Na3W2N5 [#80], (110) slab by r2SCAN meta-GGA (remark: perhaps lowered by a distortion) → surface energy 1.13 J m⁻²
monticellite (CaMgSiO4) [Pnma] by r2SCAN meta-GGA → mean atomic volume 12.1 Å3/atom; vs lab value: volume 12.24 Å³/atom (diffraction)